When cubic perovskite SrGeO3 (at p = 10 GPa) is calculated with TPSSh, the atomic volume is 10 Å³/atom. Measurements on SrGeO3 (C2/c) at ambient pressure find a volume of 15.91 Å³/atom (293 K, diffraction).
We ran MS-PBEl on TaW (Cmme) and found that its atomic volume is 17 Å³/atom.
When Ru5Cu3 (Amm2) is calculated with HSE06, the atomic volume is 13 Å³/atom.
We ran HISS on AuAgIn3Sn (Pmm2) (at 4.5 GPa) and found that its atomic volume is 23 Å³/atom.
We ran PET-OMAD-S (machine-learned potential) on rock-salt CsF (Fm-3m) (-0.8% uniaxial strain along [001]) and found that its atomic volume is 26 Å³/atom. In experiments on unstrained CsF (Fm-3m), the volume is 27.11 Å³/atom (diffraction).
When Nb2Ta2CN3 (Pm) is calculated with PBEsol, the atomic volume is 11 Å³/atom.
We ran PBEsol on CaLaPt2Zn2 (P-3m1) and found that its atomic volume is 21 Å³/atom.
We ran HSE06 on Ca2Ag2SeTeF2 (P4mm) and found that its atomic volume is 20 Å³/atom.
We ran LDA+SOC on Li2TlPO4 (I-42m) and found that its atomic volume is 12 Å³/atom.
We ran r2SCAN+rVV10 on BaSrW2O8 (I-4) and found that its atomic volume is 15 Å³/atom.
When ordered Al0.5Ga0.5Te (Cm) is calculated with PET-OMat-S+D3(BJ) (machine-learned potential), the atomic volume is 30 Å³/atom.
When SrIn2Se4 (I422) is calculated with PET-OMat-S (machine-learned potential), the atomic volume is 30 Å³/atom.
We ran r2SCAN+D3(BJ)-ATM on WTeCl4 (P-1) and found that its atomic volume is 28 Å³/atom.
We ran MACE-MPA-0 (machine-learned potential) on Sc2O3 (P63/mmc) and found that its atomic volume is 13 Å³/atom. As measured, Sc2O3 (Ia-3) has a volume of 11.92 Å³/atom (diffraction).
When Cd6Te5Se (Cm) (+0.75% biaxial strain in the (010) plane) is calculated with r2SCAN, the atomic volume is 34 Å³/atom.
We ran B3LYP on Ga2Al3PAs4 (R3m) and found that its atomic volume is 23 Å³/atom.